Computed values

Crystal; Space group; Case; Theory; Result; measured
ScCo₂Si₂; I4/mmm; (100) surface plane, thickness t = 7.5 Å; PBE; density of electronic states g(E) within roughly 0.2 eV on either side of the Fermi level 0.676 states/eV per atom; -
rhombohedral BN; -; 2D sheet, 1 ML; HSE06; calculated bandgap energy 5.6 eV; BN (R3m): optical gap = 6.15 eV (film, 1 layer, 4 K, deep-UV reflectance contrast)
YNbO₄; P2/c; -; MACE-MPA-0 (machine-learned potential); formation energy -3.3 eV per atom; -
YOCl; P4/nmm; Se_Cl center, -1.5% (001) epitaxial strain, dopant fraction 1/8; PBEsol; "cell spin magnetic moment 1 μ_B; maximum local spin moment 0.410 μ_B"; -